Computed values

formula & space group & system & method & theoretical bandgap energy [eV] & expt. \\
\hline
zinc-blende InSb & F-43m & at 8 GPa & DFT-LDA & 0.26 & InSb (sphalerite, F-43m) at ambient pressure: band gap 0.18 eV (at Γ) \\
cassiterite (SnO$_{2}$) & - & +1.5% isotropic strain within the (001) plane & HSE06@PBE & 2.60 & unstrained SnO2 (rutile, P42/mnm): band gap 3.7 eV (0 K) \\
HgK$_{4}$P$_{2}$ & R$\bar{3}$m, no. 166 & - & GGA-PBE & 0.95 & - \\
ZnSe & - & - & GW (G₀W₀@PBE) & 2.12 & band gap 2.7 eV (zincblende, 298 K) \\
elpasolite Cs2NaYF6 & Fm-3m & - & WC & 7.16 & - \\
AuK$_{2}$P & Cmcm, no. 63 & in the K$_{2}$AgP lattice & PBEsol0 & 1.94 & - \\
rocksalt ZrN & Fm$\bar{3}$m, no. 225 & applied [110]–[001] shear of +2.25% & GGA-PBEsol & 0.00 & unstrained ZrN (Fm-3m): band gap 0 eV (a metal, no gap) \\
ordered Sc$_{0.5}$Ga$_{0.5}$YN$_{2}$ & R$\bar{3}$m, no. 166 & - & AM05 & 0.47 & - \\
ordered AlAs$_{0.5}$Sb$_{0.5}$ & P$\bar{4}$m2, no. 115 & -2.4% uniaxial deformation along [001] & HSE & 1.38 & - \\
ZrHf3C4 & Pmmm & on the lattice of ZrTa3C4 & r²SCAN & 0.00 & - \\
B2 LiI & - & - & PBEsol+SOC & 2.14 & LiI (Fm-3m): band gap 6.0 eV \\
YScGa2N4 & P4mm & - & GGA-PBEsol & 0.42 & - \\
Cs2TeI6 & Fm-3m & at 1.5 GPa & HSEsol & 1.70 & Cs2TeI6 (Fm-3m) at ambient pressure: optical gap 1.59 eV (approximate, UV-visible diffuse reflectance) \\
tetragonal SiS$_{2}$ & I$\bar{4}$2d, no. 122 & -3% isotropic strain within the (001) plane & PBE+D3(BJ) & 2.69 & - \\
B3 AlP & - & +1.6% uniaxial deformation along [001] & DFT-LDA & 1.36 & unstrained AlP (zincblende, F-43m): band gap 2.45 eV (298 K, indirect) \\
ordered Cd$_{0.5}$Zn$_{0.5}$Se & P$\bar{4}$m2, no. 115 & -3% axial strain along [001] at fixed cross-section & HSE06@PBE & 1.86 & unstrained Cd0.5Zn0.5Se (alloy, F-43m): band gap 2.1 eV (experimental value quoted from Adachi's 2009 compilation) \\
cubic BP & - & - & GGA-PBEsol & 1.12 & band gap 2.0 eV (298 K) \\
zincblende ZnO & - & - & rSCAN & 1.14 & band gap 3.27 eV (zinc blende) \\
SnCd$_{3}$S$_{4}$ & P4/mmm, no. 123 & - & GGA-PBEsol & 0.00 & - \\
BeTe & F$\bar{4}$3m, no. 216 & - & HSEsol & 2.55 & band gap 2.8 eV (indirect) \\
FeVSb & F$\bar{4}$3m, no. 216 & under 4 GPa & GW (G₀W₀@PBE) & 0.47 & - \\
RhAgMg$_{2}$ & Fm$\bar{3}$m, no. 225 & - & GGA-PBEsol & 0.00 & - \\
CaAl2Si2-type Mg$_{2}$BaAs$_{2}$ & - & - & HSE06@PBE & 1.70 & - \\
Sc2AlN3 & Immm & - & HSE & 1.57 & - \\
hexagonal Li3P & P63/mmc & - & HSE06@PBE & 1.33 & - \\
Hf4CN3 & Pm-3m & - & GGA-PBE & 0.00 & - \\
YRbS$_{2}$ & R$\bar{3}$m, no. 166 & +1.6% isotropic strain within the (0001) plane & HSE06@PBE & 3.44 & YRbS2 (R-3m): band gap 4.04 eV (doped, band edge in photoluminescence excitation) \\
Cu2O & Pn-3m & +1.5% uniaxial strain along [001] & r²SCAN & 0.74 & unstrained Cu2O (cuprite, Pn-3m): band gap 2.17 eV (single crystal, 1.2 K, optical absorption) \\
Ca$_{2}$SeO & P4/mmm, no. 123 & - & HSE06@PBE & 3.56 & - \\
zinc-blende ZnS & F-43m & +2% biaxial strain in the (001) plane, other dimensions held & PBE+D2 & 2.01 & unstrained ZnS (zincblende, F-43m): band gap 3.7 eV (300 K) \\
antifluorite Na$_{2}$Se & - & +3% uniaxial deformation along [001] & GW (G₀W₀@PBE) & 3.55 & - \\
wurtzite CdTe & P6$_{3}$mc, no. 186 & - & HSE06@PBE & 1.50 & CdTe (wurtzite, P63mc): band gap 1.53 eV (nanostructure, micro-photoluminescence) \\